Ru2Al3 (I4/mmm), Cd at the Al position (next to 9 Al and 5 Ru), 1 in 27
functional: GGA-PBE
remark: doubtful: it includes the strain energy of another functional's geometry
substitution energy E_sub: 2.50 eV

WMoSe2Te2 (Pm), sheet, 3 layers
functional: GGA-PBEsol
remark: doubtful
ionization energy: 4.96 eV

TiSnSSe3, Cl substituting for S in a sheet, 1 in 6
functional: r2SCAN meta-GGA
remark: doubtful: it includes the strain energy of another functional's geometry
substitution energy E_sub: -1.62 eV

Cd8Te3SSe4 (R3m)
functional: Stillinger-Weber (force field)
C44: 24.68 GPa
highest zone-center phonon frequency of the computed cell: 333.7 cm-1
alloy formation enthalpy from the R3m parent compounds Cd2SSe and Cd2TeSe: 7.207 meV per atom
isotropic Poisson ratio (VRH): 0.273
polycrystalline longitudinal sound velocity: 3.835 km/s
vt (polycrystal): 2.142 km/s

(11-20)-oriented Ti2Pt2GeSi surface (R3m), 8.3 Å film
functional: GGA-PBEsol
CBM depth below vacuum: 4.19 eV

(010)-oriented ordered Ta0.5Nb0.5 surface (Cmme), 9.4 Å film
functional: optB88-vdW
remark: doubtful: it includes the strain energy of another functional's geometry
E_surf: 2.34 J/m2

MnTe2 (Pa-3)
functional: r2SCAN meta-GGA
remark: not the ground state
electronic DOS in a window of about ±0.4 eV centered on the Fermi energy: 0.573 states/eV per atom
spin polarization P close to the Fermi level: -20.58 %
largest local spin magnetic moment μ_spin: 3.261 μB
experiment: ordered moment = 4.28 μB (for Mn, at 4 K)

Bi4PO4Cl (C2/m)
functional: GGA-PBE
a-axis lattice constant: 12.61 Å
unit-cell parameter b: 3.885 Å
cell length c: 8.140 Å
mass density: 8.227 g cm⁻³
average nearest-neighbor distance: 2.405 Å
conventional-cell β: 101.9 °